Within r²SCAN+D3(BJ), alpha-Rb2Te (Pnma) is found to have a mean electronic relative permittivity of 3.632 and a long-wavelength refractive index (mean over directions) of 1.906.
Na2Fe2OSe2 (I4/mmm) was studied in CHGNet 0.3.0 (machine-learned potential), where its lowest optical phonon at the zone centre (negative if imaginary) equals 25.24 cm⁻¹.
GaB2As3 (#156) (on the lattice of GaB2P3) was studied in GGA-PBEsol, where its density of states within about 0.2 eV of the Fermi level equals 0.137 states/eV per atom.
Within rVV10, niobium ditelluride (#160) (remark: without LO-TO splitting) is found to have a highest zone-center phonon frequency of 224 cm-1. In the lab, NbTe2 (monoclinic distorted 1T, C2/m) shows a highest zone-centre phonon of 254.1 cm⁻¹ (Raman spectroscopy).
Within HSE, BaTiP2O8 (#164) is found to have a calculated band gap of 4.14 eV. When BaTiP2O8 (phase not stated) is measured, the band gap is 3.8 eV (298 K).
Within PET-OMAD-S (machine-learned potential), TiV2SiC4 (#156) is found to have a formation energy of 0.03 eV/atom.
Within r²SCAN, Mg2Cd3S5 (Imm2) is found to have a longest distance from Cd to its first shell of neighbours of 2.551 Å.
Within AM05, Sr2Zn3CdO6 (#5) is found to have a formation energy of -1.84 eV/atom.
Within r²SCAN+D3(BJ), 15R-silicon carbide (+0.8% biaxial strain in the (11-20) plane) is found to have an energy relative to the unstrained cell of 2.368 meV/atom and a mean in-plane stress, positive in tension of 4.583 GPa.
Within GGA-PBEsol, FrLaS2 (#194) (on the lattice of FrLuS2) is found to have a calculated smallest direct gap of 1.895 eV.
Within GW (G0W0 from HSE06), BaPdO3 (#186) (-2.4% uniaxial strain along [11-20]) is found to have a calculated band gap of 3.82 eV.
Mg5TaO6 (#12) was studied in r²SCAN (remark: doubtful: a missing or small moment may come from starting with too little spin, or none), where its density of states within about 0.4 eV of the Fermi level equals 0.405 states/eV per atom.
Within r²SCAN0, wurtzite boron phosphide (#186) (+1.5% biaxial strain in the (10-10) plane) is found to have a calculated smallest direct gap of 4.324 eV, an energy relative to the unstrained cell of 7.354 meV/atom and a mean in-plane stress, positive in tension of 6.957 GPa. When BP (F-43m) is measured, the smallest direct gap is 4.25 eV (film, photo- and electroreflectance).
Cu2HgSnSe2Te2 (#42) (-1% uniaxial strain along [010]) was studied in GGA-PBEsol, where its volume equals 26.7 Å³/atom.
Ta2CrMn (#123) was studied in HISS, where its density of states within about 0.2 eV of the Fermi level equals 0.467 states/eV per atom and its mean Fermi velocity equals 5.262 10⁵ m/s.
Ba2ZrPdO6 (#225) was studied in r²SCAN+D3(BJ), where its mean electronic relative permittivity equals 6.381, its long-wavelength refractive index (mean over directions) equals 2.526 and its birefringence (extraordinary less ordinary index) equals 0.000.
Within PET-MAD-S 1.6 (machine-learned potential), SrCaS2 (R-3m) (+1% biaxial strain in the (10-10) plane) is found to have a volume of 25.7 Å³/atom.
Within DFT-LDA, MnAu5 (P-62m) is found to have a density of states within about 0.2 eV of the Fermi level of 0.454 states/eV per atom, a spin polarisation near the Fermi level of -31.74 % and a largest spin moment on one atom of 3.836 μB.
Within GGA-PBEsol, Ag2GaBTe2Se2 (C2) is found to have a mean electron effective mass of 0.09 m_e.
Within r²SCAN, SiGe (#166) (+0.75% biaxial strain in the (0001) plane) is found to have a volume of 21.6 Å³/atom.
Y2ZnIn (#225) (+1% biaxial strain in the (110) plane) was studied in GGA-PBEsol, where its density of states within about 0.2 eV of the Fermi level equals 0.741 states/eV per atom, its mean Fermi velocity equals 3.121 10⁵ m/s, its energy relative to the unstrained cell equals 1.998 meV/atom and its mean in-plane stress, positive in tension equals 1.332 GPa.
Within DFT-LDA, Ca2Ga3Al (Cm) is found to have a volume of 20.0 Å³/atom.
LaInTe2 (R3m) (-2% uniaxial strain along [11-20]) was studied in r²SCAN, where its calculated smallest direct gap equals 1.648 eV.
Within DFT-LDA, Nb3Sc2Zn (#123) is found to have a volume of 17.6 Å³/atom.